Within DFT-LDA, Si3As4 (P-43m) (-4.5% uniaxial strain along [111], other dimensions held) is found to have a calculated Eg of 0.18 eV.
Within r2SCAN meta-GGA, Mo3VSe3Te5 (P3m1) is found to have an electronic DOS in a window of about ±0.4 eV centered on the Fermi energy of 0.127 states/eV per atom, a spin polarization near EF of 23.92 % and a highest spin magnetic moment among all atomic sites of 1.193 μ_B.
monoclinic Mn3Pd7 (C2/m) (spin-unpolarized) was studied in vdW-DF-cx (remark: doubtful: it includes the strain energy of another functional's geometry), where its energy relative to the FM-initialized state equals 1067 meV per Mn atom.
monoclinic Cr7Se8 (C2/m) was studied in DFT (PBEsol), where its average volume per atom equals 17.5 Å3/atom. In experiments on Cr7Se8 (C2/m), the volume is 18.64 Å³/atom (diffraction).
Within DFT-LDA, CuAl2-type AgIn2 is found to have a calculated Eg of 0.00 eV. Measurements on it find a band gap of 0 eV (C16, a metal, no gap).
tetragonal Mn3Fe4 (I4/mmm) was studied in GAM, where its magnetization M equals 1.86 Bohr magnetons per atom.
hexagonal La3CuPbS7 (P63) was studied in DFT (PBEsol), where its average volume per atom equals 22.8 Å3/atom.
orthorhombic MnAu5 (Amm2) was studied in DFT (PBEsol) (remark: not the ground state), where its electronic DOS in a window of about ±0.2 eV centered on the Fermi energy equals 0.413 states/eV per atom, its spin polarization near EF equals -24.83 % and its highest spin magnetic moment among all atomic sites equals 4.044 μ_B.
Within DD-r2SCANH, Na2Ba2UO2S4 (P-1) (+4.5% biaxial strain in the (001) plane, other dimensions held) is found to have a calculated Eg^dir of 3.288 eV.
Within SevenNet-l3i5 (machine-learned potential), tetragonal HgTa2O6 (P42/mnm) is found to have a ΔEf of -2.23 eV atom⁻¹.
tetragonal CoPt4Zn (P4/mmm) was studied in rVV10, where its electronic DOS in a window of about ±0.2 eV centered on the Fermi energy equals 0.782 states/eV per atom, its spin polarization near EF equals -41.07 %, its Voigt–Reuss–Hill shear modulus equals 74.70 GPa, its polycrystalline Young's modulus (Hill) equals 199.5 GPa, its C11 equals 351.1 GPa and its C12 equals 104.1 GPa.
tetragonal Co5PtNi2 (I4/mmm) was studied in DFT (PBEsol), where its electronic DOS in a window of about ±0.2 eV centered on the Fermi energy equals 1.108 states/eV per atom, its spin polarization near EF equals -71.47 % and its highest spin magnetic moment among all atomic sites equals 1.723 μ_B.
Within r2SCAN meta-GGA, monoclinic Pb3STeSe (C2/m) ((100) plane strained biaxially by +2.4%, remaining dimensions unchanged) (remark: doubtful) is found to have a hole effective mass (harmonic mean over directions) of 0.173 m₀.
Within HISS, monoclinic Fe2Co2Cu5Au3 (Cm) (keeping the Fe2Co2Ni5Au3 lattice) is found to have a calculated Eg of 0.00 eV.
orthorhombic CrCo2 (Cmcm) (under biaxial strain of +1% in the (001) plane) was studied in HSE06 hybrid DFT, where its electronic DOS in a window of about ±0.2 eV centered on the Fermi energy equals 0.608 states/eV per atom, its total energy per atom referenced to zero strain equals 3.841 meV atom⁻¹ and its mean in-plane stress (negative in compression) equals 5.746 GPa.
trigonal Pd3In2 (P-3m1) was studied in r2SCAN meta-GGA, where its softest optical mode frequency at q = 0 (negative if unstable) equals 75.74 cm-1.
orthorhombic AlGa2N3 (Cmc21) was studied in GLLB-SC, where its calculated Eg equals 4.29 eV. As measured, AlGa2N3 (alloy, P63mc) has a band gap of 4.09 eV (film, photoluminescence peak).
orthorhombic Ba3Ga2Ge2 (Immm) was studied in HISS, where its electronic DOS in a window of about ±0.2 eV centered on the Fermi energy equals 0.263 states/eV per atom, its Voigt–Reuss–Hill shear modulus equals 26.41 GPa, its polycrystalline Young's modulus (Hill) equals 64.25 GPa, its Poisson's ratio from the Hill-averaged bulk and shear moduli equals 0.216, its isotropic aggregate VP equals 3.706 km s⁻¹ and its polycrystalline transverse sound velocity equals 2.230 km s⁻¹.
C4Br2F6Te (C2/c) was studied in rVV10, where its Voigt–Reuss–Hill shear modulus equals 5.10 GPa, its polycrystalline Young's modulus (Hill) equals 13.19 GPa and its Poisson's ratio from the Hill-averaged bulk and shear moduli equals 0.294.
Within SOGGA11, hexagonal LiSr2AgP2 (P-6m2) is found to have a hole effective mass (harmonic mean over directions) of 0.142 m₀, a Voigt–Reuss–Hill shear modulus of 33.59 GPa, a polycrystalline Young's modulus (Hill) of 80.99 GPa, a C11 of 106.8 GPa and a C12 of 30.50 GPa.
Within HSE06 hybrid DFT, tetragonal SrNi2Ga2 (P4/nmm) (remark: without LO-TO splitting) is found to have a highest optical phonon frequency at Γ of 216 cm-1.
Ti4CoAg8Al3 (P4/mmm) (at 8 GPa) was studied in HSE06 hybrid DFT, where its calculated Eg equals 0.00 eV.
Within PET-OMat-S (machine-learned potential), SrPtSi3 (I4mm) is found to have a Voigt–Reuss–Hill shear modulus of 49.00 GPa, a polycrystalline Young's modulus (Hill) of 125.7 GPa, a C11 of 144.9 GPa, a C12 of 68.89 GPa, a C13 of 67.39 GPa and a C33 of 170.3 GPa.
rhombohedral Mg2GaBiO6 (R3) was studied in DFT (PBEsol), where its ΔEf equals -1.95 eV atom⁻¹.